Simulation summary

crystal; symmetry; system; method; remark; result; experimental value
tetragonal LaRu2SiAs; I4mm; +1% biaxial strain in (001), no Poisson relaxation; PET-MAD-S 1.6 (machine-learned potential); without LO-TO splitting; highest zone-center phonon 316 cm⁻¹; -
cubic Ba2CdH6; Fm-3m; -; RPA@r2SCAN; -; formation energy -0.33 eV per atom; -
TiSe2; P21/m; -; mTASK; -; calculated band gap 0.00 eV; TiSe2 (1T, normal state (1x1x1), P-3m1): band gap = 0.08 eV (300 K, ARPES)
tetragonal BaLaZr2O6; P4/mmm; using the BaLaTi2O6 cell parameters; DFT (r2SCAN); -; density of states within about 0.2 eV of the Fermi level 0.294 states/eV per atom; -
rhombohedral Ti2AuC; R-3m; -; DFT (PBEsol); -; "elastic constant C13 117.6 GPa; elastic constant C33 316.9 GPa; elastic constant C44 69.00 GPa; Drude plasma energy (mean over directions) 3.997 eV; Drude plasma energy (in the basal plane) 4.484 eV; Drude plasma energy (along c) 2.777 eV"; -
tetragonal YTaO4; I-4m2; -; hybrid DFT (HSE06); -; formation energy -3.33 eV per atom; YTaO4 (M' monoclinic, P2/c): formation enthalpy = -2067 kJ/mol (powder, 298 K, oxide melt solution calorimetry with literature oxide enthalpies)
trigonal KNaAu2Te2; P-3m1; -; MACE-MPA-0 (machine-learned potential); -; "elastic constant C44 4.41 GPa; Poisson's ratio (Hill average) 0.340; longitudinal speed of sound in a polycrystal 2.596 km/s; transverse speed of sound in a polycrystal 1.279 km/s; elastic Debye temperature 136.5 K"; -
rhombohedral NiAlPSe; R3m; -; PET-OMat-S (machine-learned potential); -; lowest optical phonon at the zone centre (negative if imaginary) 74.69 cm⁻¹; -
rhombohedral In4PSb3; R3m; -; PET-OMAD-S (machine-learned potential); -; "shear modulus (Hill average) 20.51 GPa; Young's modulus (Hill average) 53.46 GPa; elastic constant C11 75.93 GPa; elastic constant C12 30.37 GPa; elastic constant C13 27.86 GPa; elastic constant C33 83.84 GPa"; -
monoclinic KAgZn3O4; Cm; +2.4% biaxial strain parallel to (010); DD-r2SCANH; -; calculated band gap 2.30 eV; -
rhombohedral Zn3InAlS6; R3; -; DFT (r2SCAN); -; static dielectric constant 8.6; -
monoclinic PtNiAl2; Cm; -; rev-vdW-DF2; doubtful: it includes the strain energy of another functional's geometry; formation energy -0.77 eV per atom; -